Simulation summary

DFT-PBEsol predicts that Pb3Si4C3 (R3m, No. 160) (remark: doubtful) has a mean density of states in a window of roughly ±0.2 eV centred on EF of 0.270 states/eV per atom.

DFT-PBEsol gives ordered K0.5Na0.5AlGe (P4mm, No. 99) a V/N of 23.5 Å³/atom.

DFT-HSE06 gives GaZn2Y3 (P-3m1, No. 164) (+2.4% (0001) biaxial strain) a mean density of states in a window of roughly ±0.2 eV centred on EF of 0.618 states/eV per atom, an E(ε) − E(0) of 12.56 meV per atom and a direction-averaged in-plane stress σip (positive for tension) of 3.377 GPa.

DFT (LDA) gives CBrN (P4/nmm) (at 1 GPa) (remark: without LO-TO splitting) an ω_max(Γ) of 2209 cm⁻¹. In the lab, CBrN (Pmmn) at ambient pressure shows a highest zone-centre phonon of 2190 cm⁻¹ (polycrystal, 78 K, Raman).

vdW-DF3-opt2 predicts that Ir4AgNi2 (Imm2, No. 44) has a V/N of 13.7 Å³/atom.

DFT-r2SCAN predicts that AgCu2Au (P4/mmm, No. 123) has a bulk modulus B0 of 143 GPa.

DFT-r2SCAN predicts that InPt2 (P63/mmc, No. 194) (+1% (0001) biaxial strain) has a mean density of states in a window of roughly ±0.2 eV centred on EF of 0.299 states/eV per atom, an E(ε) − E(0) of 4.278 meV per atom and a direction-averaged in-plane stress σip (positive for tension) of 3.952 GPa.

DFT-r2SCAN predicts that CoRb3H6 (Fm-3m, No. 225) (+2.4% (111) biaxial strain) has an energy at which optical absorption first reaches 10 per micrometre of 4.329 eV, an optical reflectivity at a wavelength of 589 nm of 10.01 %, a refractive index at a wavelength of 589 nm of 1.925, an imaginary refractive index (589 nm) of 0.000, a refractive index at a wavelength of 193 nm of 1.353 and an imaginary refractive index (193 nm) of 0.807.

DFT-r2SCAN predicts that Al2ZnTa (I4/mmm, No. 139) has a V/N of 15.6 Å³/atom.

DFT-HSE06 gives BaNa4As2 (R-3m, No. 166) (+3% (10-10) biaxial strain) a conduction-band effective mass of 0.11 m₀.

DFT-r2SCAN gives CuCo9WTi (R3m, No. 160) (remark: doubtful) a total magnetic moment per atom of 0.86 μ_B/atom.

PET-OMAD-S (machine-learned potential) predicts that CoPtO2 delafossite has a V/N of 10.1 Å³/atom.

PBEsol+DMFT predicts that CoNiZrHf (F-43m, No. 216) has a largest screened d-shell local moment in the paramagnetic phase of 0.371 μ_B, a highest instantaneous on-site magnetic moment of the d electrons of 1.496 μ_B and a QP mass enhancement of 1.333.

RPA@PBEsol gives AlMn3Nb2 (Cmmm, No. 65) (remark: doubtful: it includes the strain energy of another functional's geometry) an E_f of -0.14 eV per atom.

SOGGA gives MnCuSr2O3Se (P4/nmm, No. 129) a mean density of states in a window of roughly ±0.4 eV centred on EF of 0.183 states/eV per atom, a near-EF spin polarization of 81.94 % and a largest local magnetic moment (spin contribution) of 3.476 μ_B. As measured, it has an ordered moment of 3.76 μB (for Mn, neutron powder diffraction).

DFT-HSE06 predicts that hexagonal WSi2 (P6222, No. 180) (ε_[0001] = +2%, uniaxial) has an energy at which optical absorption first reaches 10 per micrometre of 1.488 eV, an optical reflectivity at a wavelength of 589 nm of 51.15 %, a refractive index at a wavelength of 589 nm of 5.753, an imaginary refractive index (589 nm) of 1.225, a refractive index at a wavelength of 193 nm of 2.671 and an imaginary refractive index (193 nm) of 3.652. Experiment gives unstrained WSi2 (C11b, I4/mmm) a refractive index of 1.073 (single crystal, at 193.7 nm, along c, reflectivity and ellipsometry).

HISS gives a sheet of WMo2S6 an ionization energy of 6.50 eV.

rVV10 predicts that C22H8NiO6S12 (P21/c) (at 3 GPa) (remark: doubtful: the cell isn't fully relaxed) has a V/N of 12.5 Å³/atom. Measurements on C22H8NiO6S12 (P21/c) at ambient pressure find a volume of 14.38 Å³/atom (290 K, diffraction).

DFT-HSE06 gives ZnAuY (Pnma, No. 62) a computed bandgap of 0.00 eV.

DFT-PBEsol predicts that RhKSe2 (R-3m, No. 166) has a lowest zone-center optical phonon frequency (negative if imaginary) of 102.6 cm⁻¹.

DFT-r2SCAN gives ordered Cu2ZnSn0.5Ge0.5Se4 (C2, No. 5) (external pressure of 0.5 GPa) a V/N of 22.3 Å³/atom.

HISS predicts that SnHg5Ca5Li (Imm2, No. 44) has a computed bandgap of 0.00 eV.

vdW-DF predicts that RhBaO6I (P312, No. 149) (remark: doubtful) has a conduction-band effective mass of 2.03 m₀.

PET-OMat-S+D3(BJ) (machine-learned potential) gives BiCa4Te2Br (P2, No. 3) a G_Hill of 23.16 GPa, a VRH-averaged elastic modulus E of 57.61 GPa, a max. Γ phonon freq. (computed cell) of 226.2 cm⁻¹, an E − E(I4/mmm ordering) of 8.490 meV per atom, a polycrystalline Poisson's ratio ν (Hill average) of 0.244 and a polycrystalline longitudinal sound velocity of 3.813 km/s.